[PBE] TiCoIrAl (Pmmm), +2% biaxial strain in the (010) plane, other dimensions held: density of states within about 0.2 eV of the Fermi energy = 0.537 states/eV per atom, mean Fermi speed = 3.666 10⁵ m/s, mean in-plane stress (negative in compression) = 8.432 GPa
[PBEsol] Sc3NO3 (#166) (remark: doubtful): directionally averaged hole effective mass (harmonic mean) = 0.804 m₀
[PBE] TiVO4 (titanium vanadium oxide) (#119), +1% [001] uniaxial strain, lateral dimensions fixed: average nearest-neighbor distance ⟨dNN⟩ = 1.932 angstrom, shortest V–neighbor distance in the first coordination shell = 1.924 angstrom, longest V–X distance (X = first-shell neighbor) = 1.959 angstrom
[LDA] Ge2As2Te5 (#164), biaxially strained by -1% in the (0001) plane: cell volume per atom = 25.5 Å³/atom
[RPBE] HfZrGeTiO8 (I-4): cell volume per atom = 11.1 Å³/atom
[GFN1-xTB (tight binding)] ordered Ga0.75Al0.25As (#156), +3.6% axial strain in the [0001] direction: cell volume per atom = 24.0 Å³/atom
[PET-MAD-S 1.6+D3(BJ) (machine-learned potential)] c-boron phosphide: cell volume per atom = 11.6 Å³/atom [expt.: volume 11.77 Å³/atom (diffraction)]
[B3LYP] silicon disulfide (SiS2) (#137), at the lattice parameters of GeS2: theoretical minimum direct band gap = 3.240 eV
[PET-OMAD-S (machine-learned potential)] B2 TiRh: E_f = -0.74 eV atom⁻¹ [expt.: TiRh (phase not stated): formation enthalpy -143 kJ/mol (calorimetry at 1400 K, high-temperature mixing calorimetry)]
[r2SCAN] rhombohedral germanium monoselenide: theoretical minimum direct band gap = 0.515 eV [expt.: GeSe (Pnma): smallest direct gap 1.15 eV (single crystal, room-temperature absorption)]
[r2SCAN] Heusler TaCo2Sn: theoretical bandgap = 0.00 eV
[PBE+D3(BJ)] BiSb3Se3Te3 (#160): E_f = -0.21 eV atom⁻¹